First-principles data

Q: What does MACE-MPA-0 (machine-learned potential) give for cubic AgMnRhSn (F4̄3m)?
A: The elastic constant C11 is 125.0 GPa, the elastic constant C12 is 129.6 GPa and the elastic constant C44 is 55.76 GPa.

Q: What does HSE06 give for CsRb3P2Cl10 (Pmm2)?
A: The theoretical band gap is 3.97 eV.

Task: estimate the PBEsol result for tetragonal HgS₂TeZn₂ (I4̄m2).
Answer: mean electron mass 0.06 m_e

Task: estimate the PBEsol result for tetragonal HfO₆TaV (P4₂nm).
Answer: volume 11.4 Å³/atom

Task: estimate the r2SCAN result for monoclinic Ba₄Bi₄GeSn (Cm) (+1.2% biaxial strain in the (010) plane).
Answer: volume 39.4 Å³/atom

Q: What does r2SCAN give for monoclinic AuCaGeNaS₄ (C2)?
A: The volume is 23.5 Å³/atom.

Q: What does HSE06+D3 give for monoclinic C₁₀H₉BrClNO₂ (P2₁) (at 4 GPa)?
A: The mean electron mass is 2.42 m_e.

Q: What does HSE06 give for orthorhombic CeCuHf₂N₄ (Cmcm) (+1.6% biaxial strain in the (001) plane)?
A: The density of states within about 0.4 eV of the Fermi level is 0.100 states/eV per atom, the spin polarisation near the Fermi level is 54.80 % and the largest spin moment on one atom is 0.810 μB.

Task: estimate the B3LYP result for tetragonal In₃LiSb₂Te₂ (P4̄m2).
Answer: theoretical smallest direct gap 1.262 eV

Task: estimate the HISS result for Au3Ag (Pmm2) (remark: doubtful).
Answer: density of states within about 0.2 eV of the Fermi level 0.201 states/eV per atom

Task: estimate the r2SCAN result for tetragonal FeNbRu₂ (P4/mmm) (remark: without LO-TO splitting).
Answer: top optical phonon 275 cm-1

Q: What does MACE-MPA-0 (machine-learned potential) give for Ag3PO4 (P-43n) (-0.8% uniaxial strain along [001])?
A: The volume is 14.3 Å³/atom.
As measured, unstrained Ag3PO4 (P-43n) has a volume of 13.68 Å³/atom (diffraction).

Task: estimate the SevenNet-l3i5 (machine-learned potential) result for tetragonal PdSi₂Zr₂ (P4/mbm) (remark: without LO-TO splitting).
Answer: top optical phonon 434 cm-1

Q: What does LDA give for trigonal Mo₂Se₈TiW (P3m1) (+3.6% uniaxial strain along [11-20], other dimensions held)?
A: The density of states within about 0.4 eV of the Fermi level is 0.168 states/eV per atom.

Q: What does PBEsol give for monoclinic Ga₂Hf₃Ni₄Sb₂Zr (C2) (-1.2% uniaxial strain along [001])?
A: The energy relative to the unstrained cell is 1.844 meV/atom and the uniaxial stress, positive in tension is -2.753 GPa.

Task: estimate the HSE06 result for monoclinic Cu₂Se₃Si (Cc) (-1.6% biaxial strain in the (010) plane).
Answer: theoretical smallest direct gap 1.538 eV and hole mass (harmonic mean over directions) 0.342 m_e

Q: What does PBEsol give for orthorhombic Bi₂NaO₁₂Ti₄Tl (Amm2) (remark: doubtful)?
A: The hole mass (harmonic mean over directions) is 1.126 m_e.

Task: estimate the SCAN result for alpha-NbPd₃ (+1.2% biaxial strain in the (001) plane).
Answer: volume 15.3 Å³/atom
Experimentally, unstrained NbPd3 (I4/mmm) has a volume of 14.90 Å³/atom (diffraction).

Task: estimate the rev-vdW-DF2 result for rhombohedral magnesium scandium sulfide (R3̄m).
Answer: volume 23.5 Å³/atom
As measured, MgSc2S4 (Fd-3m) has a volume of 21.43 Å³/atom (diffraction).

Task: estimate the r2SCAN+D4 result for NiAs-type baria (P6₃/mmc) (-3% biaxial strain in the (10-10) plane, other dimensions held).
Answer: energy relative to the unstrained cell 23.46 meV/atom and mean in-plane stress, positive in tension -6.221 GPa

Task: estimate the r2SCAN result for orthorhombic Sc₄Se₃Sn (Cmmm).
Answer: lattice constant a 7.924 Å, lattice constant b 11.17 Å, lattice constant c 3.923 Å, density 5.120 g/cm³, mean distance to the nearest neighbour 2.773 Å and shortest distance from Sc to its first shell of neighbours 2.749 Å

Task: estimate the rVV10 result for orthorhombic Cl₂ORu (Immm) (at 4 GPa).
Answer: volume 17.1 Å³/atom

Q: What does r2SCAN give for monoclinic gallium sesquioxide (C2/m)?
A: The theoretical smallest direct gap is 1.968 eV.
In experiments on Ga2O3 (β, C2/m), the smallest direct gap is 4.9 eV (ARPES).

Task: estimate the WC result for BaPb5 (P6/mmm) (on the lattice of BaSn5) (remark: doubtful).
Answer: density of states within about 0.2 eV of the Fermi level 0.432 states/eV per atom